DFT results

According to TASK, Zn3Mg2O5 (Imm2) has a directionally averaged hole effective mass (harmonic mean) of 1.260 mₑ.

According to r²SCAN, wurtzite gallium(III) nitride (+3% biaxial strain in the (10-10) plane, other dimensions held) has a low-frequency dielectric constant of 10.9. Experimentally, unstrained GaN (2H, P63mc) has a static permittivity of 8.9.

At the PBEsol level, BaHOAt (C2/m) shows a ΔHf of -1.88 eV per atom.

At the PBEsol level, RhPtAl2 (Fm-3m) shows a DOS near EF (about ±0.2 eV) of 0.635 states/eV per atom, a Fermi velocity averaged over the Fermi surface of 4.878 10⁵ m/s, a direction-averaged ωp of 6.500 eV, an orientation-averaged ρλ product of 7.670 10⁻¹⁶ Ω m² and a relative total energy (I4/mmm phase taken as zero) of 28.62 meV per atom.

According to PBEsol, Lu3ScN2O3 (Cm) has a ΔHf of -2.65 eV per atom.

At the HSE06+D3 level, Sb2S2Se (R-3m) (at 1 GPa) shows a calculated Eg of 0.86 eV. In the lab, Sb2S2Se (alloy, Pnma) shows a band gap of 1.42 eV (film, optical transmission).

According to MACE-MPA-0 (machine-learned potential), Fe3Co2 (C2/m) has a volume of 11.7 Å³ per atom.

At the r²SCAN level, cesium nitrate (CsNO3) (Pmmn) (+2% biaxial strain in the (100) plane, other dimensions held) shows a mean nearest-neighbor separation of 1.652 Å, a shortest N–neighbor distance in the first coordination shell of 1.255 Å and a maximum first-shell N–neighbour separation r_max of 1.258 Å.